With PBE, we obtain for Ga3AlAs4 in No. 25 (+2% biaxial strain in the (100) plane) (remark: doubtful: the gap is so narrow that the bands may be inverted) an electron effective mass of 0.02 m₀.
With AM05, we obtain for MnFeNi6 in No. 123 a magnetization M of 1.20 μ_B/atom.
With HSE06@PBE, we obtain for Ge3N4 in No. 220 (on the lattice of Zr3N4) a theoretical band-gap energy of 3.90 eV.
With PBEsol, we obtain for Hf2Zr4Ni3Pt3Ge6 in No. 115 a theoretical band-gap energy of 0.45 eV.
Calculations on Li2PtGa in No. 216 with rSCAN yield an average volume per atom of 13.6 A^3/atom. As measured, it has a volume of 13.97 Å³/atom (diffraction).
With PBEsol, we obtain for CrB-type CaSi in Cmcm (-3% uniaxial strain along [010], other dimensions held) a theoretical band-gap energy of 0.00 eV.
With PBEsol, we obtain for ThO2 in Fm-3m (+1% biaxial strain in the (001) plane) an E(ε) − E(0) of 3.427 meV atom⁻¹ and an average in-plane normal stress (+ tensile, − compressive) of 4.045 GPa.
With PBE+D3(BJ), we obtain for Ga5Al3Se8 in No. 156 (+2% biaxial strain in the (0001) plane) a frequency of the lowest Γ-point optical mode (negative values denote imaginary frequencies) of 13.65 cm⁻¹.
With PW91, we obtain for W3MoO12 in No. 107 (+1.2% biaxial strain in the (001) plane) (remark: doubtful: the gap is so narrow that the bands may be inverted) a harmonic average of the effective mass of holes over crystal directions of 1.671 m₀.
Calculations on PdTe2 in No. 205 (at 4 GPa) with PBEsol yield a frequency of the lowest Γ-point optical mode (negative values denote imaginary frequencies) of 52.83 cm⁻¹.
Calculations on RuCo2NiSi8 in No. 12 (at 3 GPa) with LDA yield a density of states N(E) averaged over approximately E_F ± 0.4 eV of 0.363 states/eV per atom.
With LDA, we obtain for an isolated sheet of GeSb2Te4 a mean 2D Young's modulus of 93.29 N/m.
Calculations on TiVO4 in No. 7 (+1.5% uniaxial strain along [001], other dimensions held) with PBE yield an average nearest-neighbour interatomic distance of 1.850 angstrom, a shortest V nearest-neighbour distance of 1.847 angstrom and a longest V bond length in the first coordination shell of 2.062 angstrom.
Calculations on Mg6SeTe5 in No. 65 (+0.8% biaxial strain in the (001) plane) with PBEsol yield an average volume per atom of 25.2 A^3/atom.
Calculations on Sr2ZnS3 in No. 62 (-1.2% biaxial strain in the (001) plane) with HSE06@PBE yield a theoretical band-gap energy of 3.53 eV.
With PBEsol, we obtain for MoFeGe in P-62m (remark: not the ground state) an average volume per atom of 13.3 A^3/atom.